Calculated properties

DFT-PBE predicts that MnP-type NiSi [Pnma] (remark: doubtful: the k-mesh, or the interpolation on it, may be too coarse) has a unit-cell edge length a of 5.145 Å, a b-axis lattice constant of 3.389 Å and a length of lattice vector c of 5.607 Å. In experiments on it, a = 5.178, b = 3.331 Å (orthorhombic Pnma, Pnma setting, powder XRD, on the paper's own axes).
DFT-HSE06 predicts that the (112̄0) surface of trigonal GaAl₂P₃ [P3m1] (5.8 Å thick) has a calculated minimum direct band gap of 1.256 eV.
DFT (LDA) gives a sheet of In2TeSe [C2/m] (2 layers) a calculated electronic band gap of 0.97 eV.
rVV10 gives WMoO6 [Pm] (remark: doubtful) a harmonic mean of the directional hole effective masses of 1.777 m_0.
DFT-r2SCAN predicts that SnGeSi [Imm2] has a density of states within about 0.2 eV of the Fermi energy of 0.049 states/eV per atom.
DFT (LDA) gives the point defect Bi_Sn in hexagonal Ag₃Sn [P6̄m2] (25% Bi-doped) a unit-cell edge length a of 3.039 Å, a length of lattice vector c of 9.260 Å, a mean dopant–neighbour distance over the 12 closest atoms of 3.045 Å and an atomic volume change ΔΩ/Ω_0 of 2.565 %.
PET-OMAD-S (machine-learned potential) predicts that rutile-type ZnF₂ has a volume per atom of 11.6 Å³/atom. When it is measured, the volume is 11.55 Å³/atom (diffraction).
DFT-PBE gives the neutral point defect Al_Zr in C14 ZrAl₂ (36 atoms per supercell) a density of states within about 0.4 eV of the Fermi energy of 0.406 states/eV per atom.
DFT-PBEsol gives the neutral point defect V_Zn (site 3 of 3) in monoclinic MgCd₃Zn₄O₈ [Cm] (32 atoms per supercell) (remark: doubtful: the moment doesn't fit the electron count, so bands are partly filled on this k-mesh) a M_tot per cell of 1.8 μ_B and a max. atomic spin moment m_s of 0.303 μ_B.
PBE+D3(BJ) predicts that BiSbI6 [R3] has an elastic stiffness coefficient c13 of 8.14 GPa, an elastic stiffness coefficient c33 of 22.66 GPa, an elastic stiffness coefficient c44 of 7.92 GPa and a Poisson's ratio (Hill) of 0.266.
DFT-PBE predicts that the neutral point defect V_Te (site 2 of 2) in trigonal ordered ZnSe₀.₅Te₀.₅ [P3m1] (32 atoms per supercell) has an average nearest-neighbor outward relaxation at the defect site of -0.088 Å and a greatest distance moved by any host atom of 1.202 Å.
DFT-r2SCAN gives the (010) surface of monoclinic InGaS₃ [Cm] (7.7 Å thick) a valence band maximum below the vacuum level of 6.61 eV.